[r2SCAN+rVV10] ZrSnSe4, 2D sheet, -1% biaxial strain in its plane: density of states within about 0.2 eV of the Fermi energy = 0.141 states/eV per atom
[SevenNet-l3i5 (machine-learned potential)] RbScS2 (space group P63/mmc, hexagonal): mean atomic volume = 24.5 Å³/atom; vs measured: RbScS2 (R-3m): volume = 23.98 Å³/atom (293 K, diffraction)
[r2SCAN meta-GGA] Au4CuBi4 (space group I-42m, tetragonal): mean atomic volume = 24.2 Å³/atom
[PET-OMat-S (machine-learned potential)] Mg4Sc2N (space group I4/mmm, tetragonal) (remark: without LO-TO splitting): top zone-centre optical mode = 595 cm^-1
[DFT (PBEsol)] HfAl2C2 (space group P3m1, trigonal): theoretical density = 6.498 g cm⁻³, average nearest-neighbour interatomic distance = 2.114 Å, lattice parameter a = 3.195 Å, c lattice constant = 14.83 Å, avg. 1NN shell distance (Al site) = 2.111 Å
[MACE-MPA-0 (machine-learned potential)] La4Al3InO12 (space group P-1, triclinic): Voigt–Reuss–Hill shear modulus = 90.42 GPa, Young's modulus (Voigt–Reuss–Hill average) = 230.6 GPa, νH = 0.275, longitudinal sound velocity vl (polycrystalline) = 6.679 km/s, aggregate shear-wave velocity VS = 3.720 km/s, Debye temperature from elastic constants = 538.9 K
[r2SCAN meta-GGA] CrAu2Ni (space group I-4m2), -1.2% uniaxial strain along [110]: density of states within about 0.4 eV of the Fermi energy = 0.817 states/eV per atom, largest atomic spin magnetic moment = 3.596 μB
[MS0] Nb2Ge (space group I4/mmm, tetragonal): density of states within about 0.2 eV of the Fermi energy = 0.499 states/eV per atom, Fermi velocity averaged over the Fermi surface = 4.731 10⁵ m/s
[r2SCAN+SOC] SrMgAg2In2 (space group P-3m1, trigonal), -0.5% biaxial strain in the (0001) plane: density of states within about 0.2 eV of the Fermi energy = 0.392 states/eV per atom, average in-plane stress (tensile positive) = -0.737 GPa
[SOGGA] Ir2CoPdSi2 (space group P3m1, trigonal), -2% biaxial strain in the (0001) plane: mean atomic volume = 12.6 Å³/atom
[r2SCAN+rVV10] 1T-VTe2 (space group P-3m1): magnetic moment per atom = 0.43 μ_B/atom
[MACE-MPA-0 (machine-learned potential)] CoCu3Pt4 (space group P4/mmm, tetragonal): Voigt–Reuss–Hill shear modulus = 75.61 GPa, Young's modulus (Voigt–Reuss–Hill average) = 200.4 GPa, elastic constant C11 = 328.7 GPa, elastic constant C12 = 92.41 GPa, elastic constant C13 = 161.1 GPa, elastic constant C33 = 235.2 GPa